rSCAN predicts that Pb$_2$ZrSnO$_6$ in P4/mmm, no. 123 (remark: doubtful: it includes the strain energy of another functional's geometry) has an enthalpy of formation of -2.17 eV/atom.
DFT-r2SCAN gives L10 NiFe in P4/mmm, no. 123 a magnetic moment per atom of 1.76 μ_B/atom. Experimentally, Fe0.5Ni0.5 (alloy, Fm-3m) has a saturation moment per atom of 1.65 μB (magnetisation).
r2SCAN+rVV10 gives an isolated sheet of TiSnS$_3$Se a theoretical bandgap energy of 0.00 eV.
rSCAN gives an isolated sheet of Ga$_2$Te$_2$ClI (strained +0.75% along both in-plane axes) (remark: doubtful) an electron affinity of 4.38 eV.
DFT-r2SCAN predicts that HgSbSe$_2$ in R-3m, no. 166 has an enthalpy of formation of -0.14 eV/atom.
PET-OMat-S (machine-learned potential) predicts that Na2Fe3P2Cl2 in C2/c has an enthalpy of formation of -0.41 eV/atom.
DFT-r2SCAN gives A15 Mo$_3$Ga a mean atomic volume of 15.1 Å³ per atom. In the lab, Mo3Ga (Pm-3n) shows a volume of 15.06 Å³/atom (30 K, diffraction).
GW (G₀W₀@PBE) predicts that wurtzite zinc monosulfide in P6$_3$mc, no. 186 has a theoretical bandgap energy of 3.43 eV. Experiment gives ZnS (P63mc) a band gap of 3.91 eV (2H, 2 K, gap at Gamma).
PBE+D3(BJ) gives InGaS2 in P-3m1 (+1.5% biaxial strain in the (0001) plane, other dimensions held) an E$_{strain}$ of 3.378 meV atom⁻¹ and an average in-plane stress (tensile positive) of 1.595 GPa.
DFT-PBEsol gives Na$_6$ZnSn$_2$ in C2/m, no. 12 an electronic DOS in a window of about ±0.2 eV centered on the Fermi energy of 0.107 states/eV per atom.
WC predicts that Pd$_2$GeSi in Pmn2$_1$, no. 31 (remark: doubtful: it includes the strain energy of another functional's geometry) has an enthalpy of formation of -0.54 eV/atom.
DFT (LDA) predicts that ZrSiC$_2$ in R3m, no. 160 has a minimum optical phonon frequency ω$_{min}$ at the Γ point (imaginary modes negative) of 133.0 cm-1.
DFT (LDA) gives B2 ScPt in Pm-3m an electronic DOS in a window of about ±0.2 eV centered on the Fermi energy of 0.637 states/eV per atom, an average Fermi velocity of 6.881 10⁵ m/s, a G$_{VRH}$ of 44.80 GPa, a polycrystalline Young's modulus (Hill) of 123.1 GPa, a C11 of 200.8 GPa and a C12 of 144.7 GPa.
DFT-PBEsol predicts that cubic perovskite rubidium trifluorocadmate ([001]–[110] shear strain: +2.25%) (remark: without LO-TO splitting) has a highest phonon wavenumber at q = 0 (without LO–TO splitting) of 420 cm-1.
DFT-r2SCAN gives CaF2-type PtGa$_2$ an electronic DOS in a window of about ±0.2 eV centered on the Fermi energy of 0.355 states/eV per atom and an average Fermi velocity of 11.32 10⁵ m/s.
PBE+U predicts that NaLuMn$_2$O$_6$ in Pmn2$_1$, no. 31 has a magnetic moment per atom of 0.60 μ_B/atom.
WC predicts that InGaAl2N4 in P3m1 (+2% biaxial strain in the (0001) plane, other dimensions held) has a theoretical bandgap energy of 1.17 eV.
DFT-r2SCAN predicts that Na$_6$Ti$_2$VF$_{18}$ in P-3m1, no. 164 has a magnetic moment per atom of 0.04 μ_B/atom.
PBE+U gives MnP$_2$F$_{12}$ in I-42d, no. 122 a maximum site-projected spin moment of 4.710 μ_B.
MACE-MPA-0 (machine-learned potential) gives NiMn$_2$Zn in P4/mmm, no. 123 a C44 of 116.8 GPa, a polycrystalline Poisson's ratio ν (Hill average) of 0.340, a longitudinal sound speed in the polycrystalline material of 5.116 km s⁻¹, a polycrystalline transverse sound velocity of 2.520 km s⁻¹ and a Θ$_D$ (elastic) of 357.2 K.
HSE06@PBE gives BeGa$_2$O$_4$ in P2$_1$/m, no. 11 (+3.6% biaxial strain in (001), no Poisson relaxation) a theoretical bandgap energy of 3.89 eV.
SevenNet-0 (machine-learned potential) predicts that InAlSn$_4$O$_2$ in P-6m2, no. 187 has a bulk elastic modulus of 32 GPa.
PET-MAD-S 1.6 (machine-learned potential) gives caesium iodide in P6$_3$/mmc, no. 194 (P = 1 GPa) a bulk elastic modulus of 13 GPa. As measured, CsI (Pm-3m) at ambient pressure has a bulk modulus of 12.5 GPa (isothermal, piston-cylinder compression).
DFT-r2SCAN predicts that Ta$_3$WN$_4$ in Imm2, no. 44 (+1% (010) biaxial strain) has a mean atomic volume of 10.8 Å³ per atom.
DFT (LDA) gives InB$_7$N$_8$ in Pmm2, no. 25 a mean atomic volume of 10.0 Å³ per atom.
DFT-PBEsol predicts that L12 ScGa$_3$ has an enthalpy of formation of -0.56 eV/atom.
DFT-PBEsol gives Tl$_2$SnPbI$_6$ in P4/mmm, no. 123 a directionally averaged hole effective mass (harmonic mean) of 0.045 m0.
PET-OMat-S (machine-learned potential) gives TaNb$_2$N$_3$ in P2$_1$/m, no. 11 (uniaxial strain ε = +1% along [001]) a mean atomic volume of 11.0 Å³ per atom.
PET-OMat-S+D3(BJ) (machine-learned potential) predicts that AlBN$_2$ in P3m1, no. 156 has a mean atomic volume of 8.2 Å³ per atom.
DFT-PBEsol predicts that LuNbO4 in P-4m2 (at 12 GPa) has a density of 8.951 g cm⁻³.
DFT-PBE predicts that wurtzite germanium carbide has a density of 5.755 g cm⁻³, an average nearest-neighbor distance ⟨d$_{NN}$⟩ of 1.991 Å, a lattice parameter a of 3.248 Å, a lattice parameter c of 5.344 Å and a minimum nearest-neighbour distance for Ge of 1.991 Å.
MACE-MPA-0 (machine-learned potential) gives WFe$_2$Al in Fm-3m, no. 225 (remark: not the ground state) a bulk elastic modulus of 240 GPa.